Computed values

TiAl4C4 [P-3m1], ε_[1-100] = +1%, uniaxial by DFT-PBE -> average strain perpendicular to the loading direction -0.259 %
ordered Cd0.5Hg0.5BrI [P-4m2], -1.5% isotropic strain within the (001) plane by PBE+D3(BJ) -> elastic strain energy 1.086 meV atom⁻¹, average in-plane stress (tensile positive) -0.299 GPa
GaNi2Mg [Fm-3m] by DFT-r2SCAN -> bulk elastic modulus 139 GPa
Al2Ni9Pd [P4/mmm], -1% isotropic strain within the (001) plane by DFT-PBE -> volume 11.5 Å3/atom
ordered GaSe0.25S0.75 [P3m1], +1.5% isotropic strain within the (0001) plane by PBE+D3(BJ) -> m_e* 0.17 m_e
FeMnB2 [P21/m] by LAK (remark: doubtful: it includes the strain energy of another functional's geometry) -> heat of formation -0.16 eV/atom
AlGa2SbAs2 [Imm2] by PBEsol+D3 (remark: doubtful: the gap is so narrow that the bands may be inverted) -> m_e* 0.02 m_e
Fe2CuSr3O6 [P4/mmm] by DFT-PBE (remark: doubtful: it includes the strain energy of another functional's geometry) -> heat of formation -1.85 eV/atom
ordered PbZr0.5Ti0.5O3 [Amm2] by MACE-MPA-0 (machine-learned potential) (remark: doubtful: it relaxed to a cell whose proportions differ from the given one's by over 8%) -> lowest q = 0 optical phonon frequency ν_opt (minus sign if imaginary) 36.81 cm⁻¹
Ru2Mo2CN3 [P3m1] by DFT-PBE -> volume 10.5 Å3/atom
BiSbSe2Te [R3m] by GW (G0W0 from PBE) (remark: doubtful: the gap is so narrow that the bands may be crossed or inverted) -> theoretical direct gap E_g,dir 0.083 eV [experiment: BiSbSe2Te (alloy, R-3m): band gap 0.16 eV (300 K, onset of infrared transmittance)]
AuCa2As [Fm-3m], +1.5% isotropic strain within the (110) plane by CHGNet 0.3.0 (machine-learned potential) (remark: without LO-TO splitting) -> highest Γ-point phonon frequency 144 cm⁻¹